Within hybrid DFT (HSE06), CsRb2CdF5 (Immm, no. 71) (biaxially strained by -1.5% in the (100) plane) is found to have a cell volume per atom of 21.1 Å³/atom. YAg2Al2 (I4/mmm, no. 139) was studied in GAM (remark: doubtful: it relaxed to a cell whose proportions differ from the given one's by over 8%; without LO-TO splitting), where its highest Γ-point phonon frequency equals 324 cm^-1. Within SCAN, Na3Ba2SrAsSb2 (Amm2, no. 38) (remark: doubtful: it includes the strain energy of another functional's geometry) is found to have an E_f of -0.98 eV atom⁻¹. Measurements on unstrained ZnSe (F-43m) find a band gap of 2.71 eV (298 K). Within hybrid DFT (HSE06), zinc monoselenide (P63mc, no. 186) (-2.4% uniaxial strain parallel to [11-20]) is found to have a calculated energy band gap of 2.43 eV. Within DFT (PBEsol), CuAg3 (Pm-3m) (remark: doubtful) is found to have a near-Fermi-level density of states (DOS, window half-width ≈ 0.2 eV) of 0.337 states/eV per atom. CdHgOTe (P-4, no. 81) (biaxially strained by -1.5% in the (001) plane) was studied in DFT (r2SCAN), where its cell volume per atom equals 24.4 Å³/atom. In experiments on MnS (α, Fm-3m), the ordered moment is 5 μB (for Mn, low temperature, neutron diffraction). manganous sulfide (I-4m2, no. 119) was studied in DFT (PBEsol), where its hole effective mass (harmonic mean over directions) equals 0.901 m0, its Hill shear modulus equals 13.99 GPa, its isotropic Young's modulus in the Voigt–Reuss–Hill (VRH) scheme equals 38.81 GPa, its largest atomic spin magnetic moment equals 3.851 Bohr magnetons, its ν (Hill average) equals 0.387 and its v_L (polycrystal) equals 4.502 km/s. Within PET-OMat-S (machine-learned potential), ZrV2C (Cmcm, no. 63) (biaxially strained by +2.4% in the (010) plane) is found to have an E_strain of 15.63 meV atom⁻¹ and a mean in-plane stress σ_∥ (positive = tensile) of 8.045 GPa. In experiments on unstrained HfRh (phase not stated), the Debye temperature is 270 K (calorimetric, annealed 3 h at 1600 °C, low-temperature specific heat). HfRh (P4/mmm, no. 123) (at the lattice parameters of TiRh) was studied in PET-OMat-S (machine-learned potential), where its C44 equals 97.61 GPa, its ν (Hill average) equals 0.387, its v_L (polycrystal) equals 5.289 km/s, its transverse sound velocity v_t of the polycrystalline aggregate equals 2.275 km/s and its θ_D^el equals 310.6 K. Within DFT (r2SCAN), H-type lanthanum pyrosilicate (+1.5% strain along the [010] axis, no transverse cell relaxation) is found to have an E_strain of 1.573 meV atom⁻¹ and a uniaxial stress σ (positive in tension) of 2.490 GPa. When unstrained Zn3V2O8 (Cmce) is measured, the band gap is 2.96 eV (powder, UV-vis absorption edge with integrating sphere). Within RS-DDH, trizinc divanadate (R-3m, no. 166) (biaxially strained by -1% in the (0001) plane) is found to have a calculated min. direct gap of 5.218 eV. CaSn2Cd3O6 (P4mm, no. 99) was studied in PBEsol+D3(BJ) (remark: doubtful: it includes the strain energy of another functional's geometry), where its E_f equals -1.25 eV atom⁻¹. Within DFT-LDA, MnCr2SiSe6 (R3, no. 146) (biaxially strained by +2% in the (0001) plane) is found to have a near-Fermi-level density of states (DOS, window half-width ≈ 0.2 eV) of 0.303 states/eV per atom, a degree of spin polarisation around E_F of 32.56 % and a largest atomic spin magnetic moment of 4.236 Bohr magnetons. Within MACE-MPA-0 (machine-learned potential), KLaSn2O6 (P4/mmm, no. 123) is found to have a cell volume per atom of 13.8 Å³/atom. Within PBEsol+DMFT, HfFeMg4 (F-43m, no. 216) (remark: not the ground state) is found to have a calculated energy band gap of 0.00 eV. UMo4C4 (I4/m, no. 87) was studied in hybrid DFT (HSE06), where its E_f equals -0.22 eV atom⁻¹. Within TPSS, dilithium disulfide (P63/mmc, no. 194) (biaxially strained by +4.5% in the (0001) plane) is found to have an average electron effective mass of 0.65 m0. Within SevenNet-0 (machine-learned potential), Ag2FeSnS4 (Fmm2, no. 42) (+2% (001) biaxial strain, out-of-plane dimension fixed) is found to have an E_strain of 4.932 meV atom⁻¹ and a mean in-plane stress σ_∥ (positive = tensile) of 1.661 GPa. C2H4O2SSe (Pc, no. 7) (P = 6 GPa) was studied in DFT-LDA, where its hole effective mass (harmonic mean over directions) equals 1.099 m0. LiTaO2 (P3m1, no. 156) (P3m1 configuration, 38% heteroatomic pairs) was studied in MACE-MPA-0 (machine-learned potential), where its E_f equals -2.24 eV atom⁻¹. Pd6CoPtNi4 (Amm2, no. 38) was studied in DFT (PBEsol), where its magnetization M equals 0.60 μB/atom. Sc6YGaN8 (C2, no. 5) was studied in DFT-LDA (remark: doubtful: the gap is so narrow that the bands may be inverted), where its hole effective mass (harmonic mean over directions) equals 0.345 m0. Within DFT (PBEsol), AgAu3Ga4O8 (R-3m, no. 166) is found to have an E_f of -1.25 eV atom⁻¹. SnZnSe2 (I-42d, no. 122) was studied in PBE0, where its calculated min. direct gap equals 1.989 eV.